PBEsol run on TiSe (Pnma), (100) surface, 6.4 Å film finished: work function φ = 4.70 eV
PBE run on ZrPtSe2Te2, Bi substitutional on Te (next to 2 Pt and 1 Zr) in a sheet, 8.33% Bi-doped (remark: doubtful) finished: work function φ = 4.95 eV
PBEsol run on (0001) Mn3Ir surface (P63/mmc), 4.0 Å thick layer (remark: doubtful) finished: work function φ = 5.17 eV
r2SCAN run on NiAs (nickel monoarsenide), (11-20) film, with a thickness of about 7 Å finished: work function φ = 5.07 eV
PBEsol run on (11-20) CuGaOS surface (P3m1), 5.2 Å thick layer (remark: doubtful) finished: work function φ = 5.02 eV
r2SCAN run on TaMoSe4 (Cm), sheet, 2-layer finished: work function φ = 5.60 eV
PBE+D3(BJ) run on NbWSe4 (C2/m), sheet, 2 layers finished: work function φ = 5.40 eV
rev-vdW-DF2 run on (010) ordered In0.75Ga0.25Te surface (P-1), 13.9 Å thick layer finished: work function φ = 4.21 eV
PBEsol run on (110) AuPt surface (P4/mmm), 7.9 Å thick layer finished: work function φ = 5.63 eV
PBEsol run on (110) ordered Ta0.5Nb0.5Ru surface (P4/mmm), 8.5 Å thick layer finished: work function φ = 4.74 eV
r2SCAN run on ZrN (zirconium(III) nitride) (P63/mmc), (10-10) facet, 5.5 Å thick layer finished: work function φ = 3.65 eV [experimental value: ZrN (Fm-3m): work function = 3.9 eV]
PBEsol run on (100) TiNbO4 surface (I-4m2), 5.9 Å thick layer finished: work function φ = 3.51 eV
PBE run on HfSSe, I substituting for S in a sheet, 8.33% I finished: work function φ = 4.93 eV
PBEsol run on (11-20) B2NP surface (R3m), 10.1 Å thick layer finished: work function φ = 4.77 eV
PBE run on (110) LiFe2ZnAs2 surface (Pmma), 5.8 Å thick layer (remark: doubtful) finished: work function φ = 4.49 eV
PBE run on (100) CsMoFeP2 surface (I-4m2), 3.9 Å thick layer (remark: doubtful) finished: work function φ = 3.79 eV
PBEsol run on BiSbSe3, neutral Sb-on-Se antisite (next to 3 Sb) in a sheet, under +1.5% of biaxial strain in its plane, 35-atom cell (remark: doubtful) finished: work function φ = 5.58 eV
LDA run on YSc2N3 (P-3m1), (10-10) surface, 5.6 Å film finished: work function φ = 4.03 eV
PBE+D3(BJ) run on Hf2ZrSe3Te3 (Cm), sheet, 2-layer finished: work function φ = 4.93 eV
PBEsol run on (001) PdNiGeSi surface (P21), 11.1 Å thick layer finished: work function φ = 4.61 eV
r²SCAN+SOC run on ordered PtGe0.5Si0.5, (100) film, thickness: approx. 7 Å, indexing: ordered cell, substitution: Ti for outermost Ge finished: work function φ = 4.33 eV
PBEsol run on (11-20) Ru2RhCo2 surface (R3m), 5.2 Å thick layer finished: work function φ = 4.64 eV
vdW-DF-C09 run on (10-11) hexagonal close-packed yttrium surface, 8.2 Å thick layer finished: work function φ = 2.48 eV [experimental value: Y (P63/mmc): work function = 3.1 eV (photoelectric measurement)]
PBEsol run on (0001) hcp elemental lead surface (P63/mmc), 8.9 Å thick layer finished: work function φ = 4.16 eV [experimental value: Pb (phase not stated): work function = 4.25 eV (polycrystal or average over low-index faces)]
SCAN run on (100) TiGaSb surface (Fdd2), 6.6 Å thick layer finished: work function φ = 4.20 eV
r²SCAN+rVV10 run on (11-20) RuPt surface (P-6m2), 8.2 Å thick layer finished: work function φ = 5.06 eV
r2SCAN run on (110) TiWRh2 surface (P4/mmm), 7.9 Å thick layer finished: work function φ = 4.25 eV
optB88-vdW run on In (Im-3m), (110) surface, 10.8 Å film finished: work function φ = 3.95 eV [experimental value: In (tetragonal, In type, I4/mmm): work function = 4.08 eV]
PBE run on (001) B20 cobalt monosilicide surface (P213), 4.4 Å thick layer finished: work function φ = 4.61 eV [experimental value: CoSi (P213): work function = 4.87 eV (polycrystal)]
PBE run on (001) MgHg2 surface (C2/m), 20.3 Å thick layer (remark: doubtful: the cells may differ in a second way, such as a distortion that only some of them made, so their differences needn't come from the stated change) finished: work function φ = 2.72 eV
PBEsol run on (010) GeSi3C3Sn surface (Cm), 10.3 Å thick layer finished: work function φ = 4.95 eV
PBE run on RuNi, (101) film, about 8 Å thick ({111} on the underlying cubic axes) finished: work function φ = 5.12 eV